compound; symmetry; case; method; remark; result; lab value
Ge₁₀Sn₃SiC₂; Cm; [010] axis strained uniaxially by +2.4%; DFT-r2SCAN; -; "electronic density of states near the Fermi level (within about 0.4 eV) 0.143 states/eV per atom; E(ε) − E(0) 4.166 meV per atom; stress along the uniaxial loading direction (positive for tension) 2.632 GPa"; -
Mn₂FeZnC; P4/mmm; -; DFT-PBEsol; -; compression modulus 161 GPa; -
RbLiGeF₆; P312; -; WC; -; average volume per atom 15.8 A^3/atom; -
iron(III) antimonate; I4₁md; -; PBEsol+DMFT; -; "largest persistent d-electron local moment in the paramagnet 4.709 Bohr magnetons; largest unscreened (instantaneous) d-shell local moment 4.736 Bohr magnetons"; -
Pt₅S₃Se₆Te; P3m1; +0.75% biaxial strain parallel to (0001); rev-vdW-DF2; -; "electronic density of states near the Fermi level (within about 0.4 eV) 0.295 states/eV per atom; E(ε) − E(0) 1.249 meV per atom; average in-plane normal stress (+ tensile, − compressive) 1.292 GPa"; -
WMoRuCo₅; C2; -; DFT-PBEsol; -; average volume per atom 11.6 A^3/atom; -
VCo₃Se₆; R-3; -; EV93; -; maximum site-projected spin moment 1.697 Bohr magnetons; -
HfSi3C4; Amm2; Pm order; PET-OMat-S (machine-learned potential); -; average volume per atom 11.9 A^3/atom; -
Tl₂RhF₆; Fm-3m; [110] axis strained uniaxially by -1%; DFT-PBEsol; -; average volume per atom 16.8 A^3/atom; -
diplatinum silicide; I4/mmm; +2.4% biaxial strain parallel to (100); PET-OMat-S (machine-learned potential); -; average volume per atom 16.0 A^3/atom; unstrained Pt2Si (I4/mmm): volume 15.49 Å³/atom (diffraction)
Ni₅PbGe; P4/mmm; -; DFT-r2SCAN; without LO-TO splitting; ω_max(Γ) 297 cm⁻¹; -
MnGe₃Te₄; R-3m; -; DFT-r2SCAN; -; net magnetization 0.62 μ_B/atom; -